## Ga2Si2O7 (space group C2/m)
DFT (PBEsol) results
enthalpy of formation: -2.41 eV atom⁻¹

## W2TiMoS8 (space group P3m1)
r2SCAN+rVV10 results
enthalpy of formation: -1.10 eV atom⁻¹

## Pd4NiCuGa2 (space group P4/mmm)
MS1 results
remark: doubtful: it includes the strain energy of another functional's geometry
enthalpy of formation: -0.47 eV atom⁻¹

## SrMg2Ta2O8 (space group R3m)
r2SCAN meta-GGA results
enthalpy of formation: -2.88 eV atom⁻¹

## Zn3PbCd6S2Te8 (space group P1)
HSE06 hybrid DFT results
enthalpy of formation: -0.56 eV atom⁻¹

## LaVO4 (space group I41/a)
WC results
enthalpy of formation: -3.02 eV atom⁻¹

## Cs3RbGa4H4 (space group Pm)
r2SCAN meta-GGA results
enthalpy of formation: -0.22 eV atom⁻¹

## AlGaN2 (space group P3m1), P3m1 order with 12% unlike pairs
DFT-LDA results
remark: doubtful: it includes the strain energy of another functional's geometry
enthalpy of formation: -1.46 eV atom⁻¹

## PtCu5 (space group P4/mmm)
r2SCAN meta-GGA results
enthalpy of formation: -0.05 eV atom⁻¹

## Mg4S2SeTe (space group I-42m)
PET-MAD-S 1.6 (machine-learned potential) results
enthalpy of formation: -1.44 eV atom⁻¹

## PbHg2S2Se (space group C2)
rev-vdW-DF2 results
enthalpy of formation: -0.31 eV atom⁻¹

## HfMn2Ag3 (space group P4/mmm)
DFT (PBEsol) results
enthalpy of formation: 0.25 eV atom⁻¹

## Sr3Ca3Zn2 (space group P2/m)
PET-OMat-S (machine-learned potential) results
enthalpy of formation: -0.10 eV atom⁻¹

## LaB2C (space group R-3m)
DFT (PBEsol) results
enthalpy of formation: -0.46 eV atom⁻¹

## Ti5S4Se6 (space group Cm), Cm atomic arrangement with 47% mixed pairs
rev-vdW-DF2 results
enthalpy of formation: -1.28 eV atom⁻¹

## Na4Ga3Ge (space group Pmm2)
AM05 results
remark: doubtful: it includes the strain energy of another functional's geometry
enthalpy of formation: 0.02 eV atom⁻¹

## Sc2STe2 (space group Cm)
rev-vdW-DF2 results
enthalpy of formation: -1.32 eV atom⁻¹

## La3RuSn (space group Pm-3m)
HSE06 hybrid DFT results
enthalpy of formation: -0.56 eV atom⁻¹

## B5Al3PSb7 (space group Pmm2)
DFT (PBEsol) results
enthalpy of formation: 0.29 eV atom⁻¹

## CdI2-type silicon(IV) sulfide
rVV10 results
enthalpy of formation: -0.62 eV atom⁻¹
measured: SiS2 (Ibam): formation enthalpy -250 kJ/mol (298 K, thermochemical tables)

## InGaB2As4 (space group Cm)
PET-MAD-S 1.6 (machine-learned potential) results
enthalpy of formation: -0.06 eV atom⁻¹

## Cs4InCuAs2 (space group C2/m)
DFT (PBEsol) results
enthalpy of formation: -0.22 eV atom⁻¹

## SrSi6 (space group P4/mmm)
DFT (PBEsol) results
enthalpy of formation: 0.15 eV atom⁻¹

## TiGe3 (space group Cmcm)
HSE06 hybrid DFT results
enthalpy of formation: -0.20 eV atom⁻¹

## Sr2Pt3LiSn4 (space group P-4m2)
PET-OMat-S (machine-learned potential) results
enthalpy of formation: -0.72 eV atom⁻¹

## CdHg2S3 (space group Cc)
MS2 results
remark: doubtful: it includes the strain energy of another functional's geometry
enthalpy of formation: -0.33 eV atom⁻¹

## B3AlN3As (space group Pmm2)
DFT (PBEsol) results
enthalpy of formation: -0.71 eV atom⁻¹

## Zr2Ni2Cu (space group C2/c)
DFT (PBEsol) results
enthalpy of formation: -0.36 eV atom⁻¹

## MgCdSi2As4 (space group Aem2)
PBEsol+D3(BJ) results
remark: doubtful: it includes the strain energy of another functional's geometry
enthalpy of formation: -0.09 eV atom⁻¹

## Be8HfZr3 (space group Fmmm)
DFT (PBEsol) results
enthalpy of formation: -0.16 eV atom⁻¹

## Ni3PdSn3 (space group Cm)
HSE06 hybrid DFT results
enthalpy of formation: -0.23 eV atom⁻¹

## Ta2AuNiCu2In2 (space group P-4m2)
DFT (PBEsol) results
enthalpy of formation: 0.07 eV atom⁻¹